Task: estimate the DFT (PBEsol) result for Y5HfN6(010) surface [C2/m, no. 12] (slab thickness = 5.1 Å).
Answer: surface energy 2.46 J/m2

Task: estimate the MACE-MPA-0 (machine-learned potential) result for Re8CrFeSi6 [I-42m, no. 121].
Answer: bulk modulus 322 GPa

Task: estimate the DFT (PBEsol) result for Ca3Pd2Au(110) surface [P4/mmm, no. 123] (slab thickness = 9.9 Å).
Answer: work function 2.96 eV

Q: What does PET-OMAD-S+D3(BJ) (machine-learned potential) give for ordered Cd0.5Mg0.125Hg0.125Zn0.25Te [Imm2, no. 44]?
A: The energy of formation is -0.30 eV/atom.

Task: estimate the DFT (PBEsol) result for MgY2(110) surface [P4/mmm, no. 123] (slab thickness = 7.8 Å).
Answer: work function 3.28 eV

Q: What does DFT-LDA give for Ca2ZnN2 [I4/mmm]?
A: The volume is 15.2 Å³/atom.
Experiment gives it a volume of 16.26 Å³/atom (diffraction).

Q: What does HSE06 hybrid DFT give for Nb3Sb2Te5 [I-43m, no. 217]?
A: The computed widest gap near the Fermi level is 1.273 eV and the computed gap between filled and empty levels is 1.273 eV.

Task: estimate the DFT (PBEsol) result for platinum-site gold (site 1 of 5) in Pt7Ag5 [Pmm2, no. 25] (substitution level 1/21).
Answer: substitution energy -0.04 eV

Task: estimate the r2SCAN+rVV10 result for iron-site manganese in β-FeB4O7 (substitution level 1/4).
Answer: net spin moment of the cell 17 μB and largest spin moment on one atom 4.336 μB

Task: estimate the r2SCAN meta-GGA result for stannite Ag2CdGeSe4(100) surface (slab thickness = 11.7 Å).
Answer: surface energy 0.53 J/m2

Task: estimate the optB88-vdW result for a neutral Ir vacancy in IrRh2Al3 [P4/mmm] (24-atom cell).
Answer: density of states within about 0.4 eV of the Fermi level 0.309 states/eV per atom

Q: What does r2SCAN meta-GGA give for the (001) surface of VMo2 [I4/mmm] (9.2 Å film)?
A: The work function is 4.00 eV.

Q: What does HSE06 hybrid DFT give for Mn substituting for Co (next to 8 Al) in Co4Al3Ge [Pmmm] (1 in 16) (remark: doubtful: it includes the strain energy of another functional's geometry)?
A: The substitution energy is 1.12 eV.

Task: estimate the DFT (PBEsol) result for the (101) surface of FeIn2Se4 [I-42m] (5.1 Å film).
Answer: density of states within about 0.2 eV of the Fermi level 0.596 states/eV per atom, spin polarisation near the Fermi level -99.99 % and largest spin moment on one atom 3.142 μB

Task: estimate the r2SCAN meta-GGA result for BaSb2B2O7 [R32, no. 155].
Answer: volume 13.8 Å³/atom

Q: What does HSE06 hybrid DFT give for TiV5Mn4 [P4/mmm, no. 123]?
A: The computed band gap is 0.00 eV.

Task: estimate the HSE06 hybrid DFT result for Ca substituting for Ag in chalcopyrite AgAlS2 [I-42d] (1 in 8).
Answer: computed widest gap near the Fermi level 2.953 eV and computed gap between filled and empty levels 0.000 eV
When undoped AgAlS2 (chalcopyrite, I-42d) is measured, the band gap is 3.13 eV.

Q: What does HSE06 hybrid DFT give for Zr4RuRh(110) surface [P4/mmm, no. 123] (slab thickness = 9.3 Å)?
A: The computed band gap is 0.00 eV.

Q: What does MACE-MPA-0 (machine-learned potential) give for SrScPd2Al(100) surface [I-4m2, no. 119] (slab thickness = 8.5 Å)?
A: The surface energy is 0.93 J/m2.

Task: estimate the HSE06 hybrid DFT result for a neutral Ag-on-As antisite in Ag3AsSe4 [P-43m] (32-atom cell, from the pure elements) (remark: doubtful: it includes the strain energy of another functional's geometry).
Answer: defect formation energy 2.41 eV

Q: What does DFT (PBEsol) give for Pd6InSn [P-6m2, no. 187]?
A: The energy of formation is -0.49 eV/atom.

Q: What does HSE06 hybrid DFT give for ordered Ba1.5Sr1.5Mg(010) surface [Immm, no. 71] (slab thickness = 8.9 Å)?
A: The work function is 2.50 eV.

Task: estimate the DFT (PBEsol) result for Mg2Zn3S3O2 [P1, no. 1] (remark: doubtful).
Answer: hole mass (harmonic mean over directions) 0.605 m_e

Q: What does HSE06+D3(BJ) give for TaNb2MoS8 [Pmm2]?
A: The density of states within about 0.4 eV of the Fermi level is 0.400 states/eV per atom.

Task: estimate the HSE06 hybrid DFT result for Heusler ScPd2Sn(110) surface (slab thickness = 6.9 Å) (remark: doubtful: it includes the strain energy of another functional's geometry).
Answer: surface energy 1.22 J/m2

Q: What does r2SCAN meta-GGA give for Co5Al6 [Immm, no. 71]?
A: The density of states within about 0.4 eV of the Fermi level is 0.397 states/eV per atom.

Q: What does HSE06 hybrid DFT give for ordered Hf0.5ZrTi0.5SO3 [C2, no. 5]?
A: The mean distance from O to its 3 nearest neighbours is 2.157 Å and the mean distance from S to its 3 nearest neighbours is 2.491 Å.

Task: estimate the EAM (force field) result for W8Mo(110) surface [I4/mmm, no. 139] (slab thickness = 20.0 Å).
Answer: surface energy 2.60 J/m2

Q: What does DFT (PBEsol) give for a neutral vacancy on the chromium sublattice in BaZnCr2O8 [R-3, no. 148] (36 atoms per supercell, pure elements as reference)?
A: The defect formation energy is 14.54 eV.

Task: estimate the AM05 result for Y2Sb [Pnma, no. 62].
Answer: density of states within about 0.4 eV of the Fermi level 1.185 states/eV per atom

Task: estimate the r2SCAN meta-GGA result for NbRh2Al3 [P4/mmm, no. 123].
Answer: density of states within about 0.4 eV of the Fermi level 0.353 states/eV per atom

Q: What does DFT-LDA give for mercury-site gold (site 1 of 2) in ordered HgGe0.5Si0.5As2 [I-4, no. 82] (substitution level 1/8) (remark: doubtful: it includes the strain energy of another functional's geometry)?
A: The substitution energy is 0.86 eV.